Computed values

ordered CsBr0.75I0.25 [Cmmm] | HSE | calculated direct band gap: 4.996 eV
Cu2MgSnSSe3 [Cm] | r²SCAN | calculated direct band gap: 0.326 eV
Mg2Pb3S3Se2 [R-3m] | BLYP | calculated direct band gap: 1.127 eV
rock-salt GaN, (111)-plane biaxial strain: -3% | TM | calculated direct band gap: 3.071 eV [experimental value: unstrained GaN (2H, P63mc): band gap = 3.4 eV]
CaSn2Se3 [P-3m1] | HSE | calculated direct band gap: 0.627 eV
Ca2Pb [Fm-3m] | optB86b-vdW | calculated direct band gap: 0.680 eV [experimental value: Ca2Pb (Pnma): band gap = 0.46 eV (temperature dependence of resistivity)]
YAlO2S [P4mm] | HSE | calculated direct band gap: 4.669 eV
ordered In0.5Al0.5BN2 [Pm], -2.25% strain applied along the [001] axis | HSE | calculated direct band gap: 3.695 eV
Na2TlPSe4 [I-42m] | evGW0@r²SCAN | calculated direct band gap: 3.499 eV
ordered Sn0.75Ge0.25S0.5Se1.5 [P3m1], (0001)-plane biaxial strain: +1.6%, cell clamped out of plane | HSE06+D3(BJ) | calculated direct band gap: 1.197 eV | energy difference ΔE with respect to the unstrained lattice: 5.770 meV/atom | ⟨σ∥⟩ (tension positive): 2.466 GPa
B3As2Sb [P3m1] | HSE | calculated direct band gap: 2.336 eV
Cs2SiS3 [C2/m], -2.25% strain applied along the [010] axis | SCAN0 | calculated direct band gap: 5.004 eV
CaNbOsGa [F-43m] | CAM-B3LYP | calculated direct band gap: 3.864 eV
Al3NAs2 [Imm2] | HISS | calculated direct band gap: 0.876 eV
In2Ga2P3Sb [R3m] | HSE (remark: doubtful) | calculated direct band gap: 0.282 eV
ordered SnS1.5Se0.5 [Pm] | r²SCAN+rVV10 | calculated direct band gap: 1.464 eV
NaTlSe2 [R-3m], on the lattice of NaTlS2 | N12-SX | calculated direct band gap: 0.953 eV
YLuO2H2 [P-4m2] | HSE | calculated direct band gap: 5.260 eV | harmonic mean of the directional hole effective masses: 1.483 m_0
cubic BaZrO3 [Pm-3m], -2% strain applied along the [001] axis | GW (G₀W₀@HSE06) | calculated direct band gap: 5.369 eV [experimental value: unstrained BaZrO3 (cubic perovskite, Pm-3m): smallest direct gap = 4.86 eV (UV-visible transmittance)]
RbCsPb2As2 [C2/m] | TASK (remark: doubtful: the gap is so narrow that the bands may be crossed or inverted) | calculated direct band gap: 0.087 eV
Mg2CuInSe4 [I-42m] | TASK | calculated direct band gap: 1.677 eV
rhombohedral LaAlO3 [R-3c], +1.5% shear strain between [1-100] and [11-20] | PBEsol+D3(BJ) | calculated direct band gap: 3.709 eV [experimental value: unstrained LaAlO3 (perovskite, R-3c): band gap = 5.6 eV]
AgScPbO4 [I-4] | HSE | calculated direct band gap: 2.374 eV | harmonic mean of the directional hole effective masses: 3.249 m_0
ordered Ga0.25Al0.75P0.5As0.5 [Amm2], at p = 4 GPa | WC | calculated direct band gap: 1.320 eV